Simulation summary

According to GGA-PBEsol, Mn₃FeSi₄ (space group #146) has a volume of 11.0 A^3/atom. At the vdW-DF-cx level, ordered Ge₀.₆₂₅Si₀.₃₇₅ (space group #25) (-1.5% [100] uniaxial strain) (remark: doubtful: the k-points may have missed a band edge, or a crossing of bands) shows a calculated bandgap of 0.38 eV. At the GGA-PBEsol level, LiAlNb₂O₆ (space group #25) (at 2 gigapascals) shows a volume of 11.2 A^3/atom. At the GGA-PBEsol level, ordered Ga₀.₇₅In₀.₂₅N (space group #156) shows a volume of 12.4 A^3/atom. According to r²SCAN, C54-titanium disilicide (at 3 gigapascals) has a mean density of states in a window of roughly ±0.2 eV centred on EF of 0.336 states/eV per atom and a m.p. of 1870 K. As measured, TiSi2 (C54, Fddd) at ambient pressure has a melting point of 1500 °C, or 1773 K. According to GGA-PBEsol, V₂CSi (space group #166) has a softest optical mode frequency at q = 0 (negative if unstable) of 154.7 cm⁻¹. According to GGA-PBE, FeCoAl₂As₂ (space group #166) (under biaxial strain of +1% in the (112̄0) plane) has a mean density of states in a window of roughly ±0.2 eV centred on EF of 0.688 states/eV per atom, a spin polarization P close to the Fermi level of -33.99 %, a largest local spin magnetic moment μ_spin of 0.426 μB, a strain-induced change in total energy of 1.805 meV atom⁻¹ and a mean in-plane stress σ∥ (positive = tensile) of 1.943 GPa. According to GGA-PBE, ordered Sc₀.₇₅In₀.₂₅N (space group #65) (under biaxial strain of -1.2% in the (001) plane) has a volume of 11.7 A^3/atom. According to PET-OMat-S (machine-learned potential), HfTiNb2N4 (space group P2/m) (-2% uniaxial strain along [010]) has a volume of 10.8 A^3/atom. At the MACE-MPA-0+D3(BJ) (machine-learned potential) level, In2GaAlO6 (space group P-6m2) shows a Hill shear modulus of 78.78 GPa, a Hill Young's modulus EH of 205.6 GPa, an elastic modulus C11 of 262.9 GPa, an elastic modulus C12 of 144.2 GPa, an elastic modulus C13 of 120.7 GPa and an elastic modulus C33 of 283.7 GPa. According to GGA-PBEsol, beta′-MgAg has a bulk modulus B0 of 74 GPa. Experimentally, it has a bulk modulus of 66.2 GPa (single crystal, 250 K, adiabatic). According to PET-OMat-S (machine-learned potential), NiAg (space group #187) (remark: without LO-TO splitting) has a highest Γ-point phonon frequency of 228 cm⁻¹. According to GGA-PBEsol, L10 TiGa has a volume of 15.1 A^3/atom. According to MACE-MPA-0 (machine-learned potential), InGa2Sb2As (space group P3m1) (-0.5% biaxial strain in the (11-20) plane) has a strain-induced change in total energy of 0.427 meV atom⁻¹ and a mean in-plane stress σ∥ (positive = tensile) of -0.459 GPa. According to HSE06@PBE, ordered Hf₀.₅Zr₀.₅Cl₄ (space group #3) has a calculated minimum vertical band gap of 5.233 eV. According to MACE-MPA-0 (machine-learned potential), Zn₂GaAl₃O₈ (space group #166) (remark: without LO-TO splitting) has a highest Γ-point phonon frequency of 699 cm⁻¹.